DFT results

With GGA-PBEsol, we obtain for Ti3Se4 (P63/m) a lattice constant a of 9.792 Å and a lattice constant c of 3.497 Å.

Calculations on Ru substituting for Fe in FePd (R-3m) (1 in 16) with GGA-PBE (remark: doubtful) yield a net spin moment of the cell of 49.92 μB.

Calculations on a neutral He interstitial in Sc4Ir7Si6 (Im-3m) (34-atom cell) with GGA-PBEsol yield a density of states within about 0.4 eV of the Fermi level of 0.409 states/eV per atom.

With GGA-PBEsol, we obtain for Ta3Nb4VC5N3 (Cm) a density of states within about 0.4 eV of the Fermi level of 0.583 states/eV per atom and an energy of mixing from Ta3Nb4VN8 and Ta3Nb4VC8 in the Cm structure of -19.42 meV/atom.

Calculations on neutral interstitial oxygen in HfTiSi4 (P-1) (36-atom cell, from the pure elements) with MACE-MPA-0 (machine-learned potential) yield a formation energy of -1.36 eV.

Calculations on a (010)-oriented BiSb3Se3Te3 surface (Cm) (8.3 Å film) with PBE+D3(BJ) (remark: doubtful: it includes the strain energy of another functional's geometry) yield a surface energy of 0.60 J/m2.

With GGA-PBE, we obtain for the neutral silicon vacancy (site 3 of 5) in W3GeSi5 (Cm) (27-atom cell, from the pure elements) a formation energy of 2.40 eV.

With vdW-DF-cx, we obtain for titanium oxybromide (Pmmn) a calculated band gap of 0.00 eV. In the lab, it shows a band gap of 2.0 eV (single crystal, transmittance edge).

With optB86b-vdW, we obtain for a neutral As vacancy in ZrCuSiAs (P4/nmm) (32-atom cell) a density of states within about 0.4 eV of the Fermi level of 0.236 states/eV per atom.

With revTPSS, we obtain for FeNi3O4 (Pm-3m) (remark: not the ground state; doubtful) a density of states within about 0.4 eV of the Fermi level of 0.587 states/eV per atom and a spin polarisation near the Fermi level of -87.50 %.

With PET-OMAD-S (machine-learned potential), we obtain for a (101)-oriented bismuth oxyselenide surface (I4/mmm) (11.1 Å film) a surface energy of 0.52 J/m2.

With GGA-PBEsol, we obtain for a (010)-oriented TiHf2NbC4 surface (C2/m) (6.4 Å film) a density of states within about 0.2 eV of the Fermi level of 0.398 states/eV per atom.